First-principles data

mBEEF gives Co2Ir3Al4 in Pmmm a density of states within about 0.2 eV of the Fermi level of 0.484 states/eV per atom, a spin polarisation near the Fermi level of -35.96 % and a largest spin moment on one atom of 2.050 μB. MS2 predicts that CSi5 in R32 (remark: doubtful: it includes the strain energy of another functional's geometry) has a formation energy of 0.26 eV/atom. GGA-PBEsol predicts that FeAlO₄ in P2₁/c, No. 14 (remark: not the ground state) has a net magnetic moment of 0.50 μB/atom. r²SCAN gives LaPtPb₂ in P4/nmm, No. 129 a density of states within about 0.2 eV of the Fermi level of 0.333 states/eV per atom. evGW0@r²SCAN predicts that Cd₂Zn₄S₅Te in P3, No. 143 has a calculated band gap of 2.96 eV. HSE predicts that BeHgZn₃Se₅ in C2, No. 5 (C2 site ordering, fraction of unlike pairs = 50%) has a density of 5.800 g/cm³, a mean distance to the nearest neighbour of 2.429 Å, a lattice constant a of 5.651 Å, a lattice constant b of 28.72 Å, a lattice constant c of 5.649 Å and a β of the conventional cell of 90.00 °. SOGGA gives Zr₂CuAl in P4/mmm, No. 123 a density of states within about 0.2 eV of the Fermi level of 0.561 states/eV per atom, a mean Fermi velocity of 3.825 10⁵ m/s, a shear modulus (Hill average) of 55.15 GPa, a Young's modulus (Hill average) of 143.5 GPa, an elastic constant C11 of 167.4 GPa and an elastic constant C12 of 82.02 GPa. r²SCAN predicts that AgNbWO₆ in P-42₁m, No. 113 has a median energy of the optical transitions of 5.750 eV. r²SCAN gives La₂NiAlO₆ in R-3, No. 148 (opposite spins on successive (10-10) layers) a largest spin moment on one atom of 0.890 μB and an energy relative to the ferromagnetic start of -101.0 meV per Ni atom. LDA gives TiTa₂Si₂ in P4/mbm, No. 127 a density of states within about 0.2 eV of the Fermi level of 0.300 states/eV per atom. r²SCAN+rVV10 gives W₂TiSe₆ in P-6m2, No. 187 a volume of 21.8 Å³/atom. mBEEF gives PtCuGaCd in F-43m a formation energy of -0.23 eV/atom. GGA-PBEsol predicts that CrCu₃ in Pmmn, No. 59 (using the CrRh₃ cell parameters) has a net magnetic moment of 0.92 μB/atom. r²SCAN gives KHSO3 in P-1 a mean electron effective mass of 1.52 m_e. r²SCAN predicts that Pb₃Sn₂HgSe₆ in C2/m, No. 12 (remark: without LO-TO splitting) has a highest zone-center phonon frequency of 152 cm-1. GGA-PBEsol predicts that Pd3Ni4 in Immm has a density of states within about 0.2 eV of the Fermi level of 1.600 states/eV per atom, a spin polarisation near the Fermi level of -78.83 % and a largest spin moment on one atom of 0.767 μB. r²SCAN predicts that Cs₂LiAlH₆ in Fm-3m, No. 225 (using the Rb₂LiAlH₆ cell parameters) has a mean electron effective mass of 0.47 m_e. GGA-PBEsol predicts that AuBiO₂ in P6₃/mmc, No. 194 has a volume of 18.2 Å³/atom. mBEEF gives baddeleyite-type TiO₂ (uniaxially strained by +1% along [010]) (remark: doubtful) a mean electron effective mass of 2.04 m_e. Measurements on unstrained TiO2 (anatase, I41/amd) find an electron mass of 1 m_e (smallest effective mass, slightly oxygen-deficient). GGA-PBEsol gives Ni6Au2Sn4BiSb in P1 a formation energy of -0.18 eV/atom. GGA-PBEsol gives Li4Ag in I4/m (on the lattice of Au4Ag) a density of states within about 0.2 eV of the Fermi level of 0.397 states/eV per atom. HSE gives CuAu₂Sb in Pmmm, No. 47 (remark: doubtful: it includes the strain energy of another functional's geometry) a formation energy of 0.16 eV/atom. r²SCAN gives Y₂Si₂O₇ in P2₁/m, No. 11 a volume of 12.9 Å³/atom. In experiments on Y2Si2O7 (P21/m), the volume is 12.79 Å³/atom (diffraction). r²SCAN gives Pd₃Cu₃Au₂ in Cmmm, No. 65 (+2% biaxial strain in (001), no Poisson relaxation) a calculated band gap of 0.00 eV.